DFT results

1. GeRu₂O₇ (#14): r²SCAN+rVV10 volumetric mass density 6.38 g/cm3, signed distance to the hull of all other phases (positive above) 9 meV/atom, cohesion energy 5.05 eV/atom
2. BiLiSe₂ (#166), (0001) face: r²SCAN+rVV10 (remark: may be polar) E_surf 0.84 J/m²
3. TaGaO₄ (#88): DFT-r2SCAN signed distance to the hull of all other phases (positive above) 30 meV/atom
4. NiBiO₃ (#146): DFT-HSE06 ΔHf -1.02 eV/atom
5. SbBr₂Cl₉ (#2): r²SCAN+rVV10 average volume per atom 28.5 Å³/atom
6. IrV₃ (#225): DFT-r2SCAN volumetric mass density 10.71 g/cm3, cohesion energy 5.76 eV/atom, density of states at the Fermi level 0.69 per eV per atom
7. FeYSiO₅ (#15), (100) face: DFT-r2SCAN E_surf 0.57 J/m²
8. MgZrTe3 (Fddd): r²SCAN+rVV10 average volume per atom 30.1 Å³/atom
9. V₂Sr₂O₅ (#40): r²SCAN+U G 61 GPa, elastic modulus (E) 158 GPa
10. ZrGe2 (Fddd): DFT-r2SCAN average volume per atom 18.1 Å³/atom [lab value: ZrGe2 (Cmcm): volume = 17.78 Å³/atom (diffraction)]
11. FeTbSi (#109): DFT-r2SCAN degree of spin polarisation of a current flowing in the best direction 11 %, maximum altermagnetic spin splitting 0.64 eV, mean altermagnetic band splitting 0.114 eV, altermagnetic (AM) stabilisation energy ΔE = min(E_non-AM) − min(EAM) 13.3 meV per magnetic atom
12. BeFe₁₄Th₃ (#189): DFT-r2SCAN average volume per atom 15.1 Å³/atom
13. CuCr₂As₂ (#187): r²SCAN+rVV10 volumetric mass density 6.44 g/cm3, signed distance to the hull of all other phases (positive above) 205 meV/atom, cohesion energy 3.67 eV/atom, density of states at the Fermi level 0.36 per eV per atom
14. Cs₂₀P₆TeCl₁₄ (#147): DFT-r2SCAN average volume per atom 43.6 Å³/atom
15. Al₅Be₂₀Ni₂CoCr₂ (#119): DFT-r2SCAN ΔHf -0.24 eV/atom
16. Ni₂CoP (#82): r²SCAN+rVV10 net spin moment 0.00 Bohr magnetons per atom
17. Cu₂C₃S₃ (#2): PBEsol+DMFT at 600 K with a fixed double counting relative DMFT spectral weight of the magnetic ions at the poorer gap edge (taken as 0 for no gap or a gap set by a wide band) 0.00 %
18. Mg3MnVO5 (Cm): r²SCAN+U calculated band gap 2.26 eV
19. Sn₂PtNb₂Zr₃ (#87): DFT-r2SCAN bulk elastic modulus 141 GPa
20. double perovskite CuCs₂SbCl₆, (111) face: DFT-r2SCAN (remark: perhaps lowered by a distortion) E_surf 0.22 J/m²
21. KCuNiF6 (F-43m), transition: Curie: HSE06 fit to orders mean-field TC from exchange constants fitted to HSE06 energies of magnetic configurations 926 K, Curie–Weiss temperature ΘCW from a spin-model fit to HSE06 energies of magnetic orders -1262 K, magnon bandwidth from HSE06 energy mapping 241 meV
22. Sc₂Zn₃LiS₆ (#160): r²SCAN+rVV10 ΔHf -1.51 eV/atom
23. Au₅Ti₃Sr (#11): DFT-r2SCAN volumetric mass density 11.19 g/cm3, signed distance to the hull of all other phases (positive above) 46 meV/atom, cohesion energy 4.20 eV/atom, density of states at the Fermi level 0.59 per eV per atom
24. β-MoMgO₄: DFT-r2SCAN net spin moment 0.00 Bohr magnetons per atom